antifluorite K2PtCl6 | DFT-LDA | average volume per atom: 23.0 Å³ per atom [observed: volume = 25.24 Å³/atom (120 K, diffraction)]
Cd1 Pb1 S2 in P3m1, No. 156 | DFT-LDA | electron band mass: 0.37 m₀
C3 Si2 Sn1 in Cmc21, No. 36 | PET-OMAD-S (machine-learned potential) | Debye characteristic temperature from elastic data: 755.3 K
Cu4 Ga3 In1 O8 in P-3m1, No. 164 | DFT (PBE) | lattice parameter a: 3.103 Å | lattice parameter c: 23.28 Å | mass density: 6.040 g/cc | mean NN distance: 1.918 Å | shortest Cu nearest-neighbour distance: 1.863 Å | largest Cu–ligand distance in the first coordination shell: 1.868 Å
Pb2 S4 Sn1 in Ama2, No. 40 | PET-MAD-S 1.6 (machine-learned potential) | bulk modulus K: 30 GPa
Ni3Al4 in Cm | r2SCAN meta-GGA | calculated band gap: 0.00 eV
Ba2 O6 Pb1 Sn1 in Fm-3m, No. 225, (001) in-plane biaxial strain of +1% | DFT (PBE) | strain-induced change in total energy: 2.048 meV per atom | avg. in-plane stress (+ = tension): 2.356 GPa
Cu1 Mn3 O4 in R-3m, No. 166 | DFT (PBEsol) | near-Fermi-level density of states (DOS, window half-width ≈ 0.2 eV): 0.475 states/eV per atom | spin polarisation near the Fermi level: 53.85 % | maximum atom-resolved spin moment: 3.675 Bohr magnetons